Calculated properties

According to PBE0, a neutral Ti vacancy in TiO2 (P3121) (27-atom cell) (remark: doubtful) has a calculated max. energy gap near EF of 1.756 eV. In experiments on undoped TiO2 (anatase, I41/amd), the band gap is 3.2 eV. According to PET-OMat-S (machine-learned potential), the (11-20) face of NaYAsBr (R3m) (8.2-Å-thick slab) has a surface energy σ of 0.58 J/m².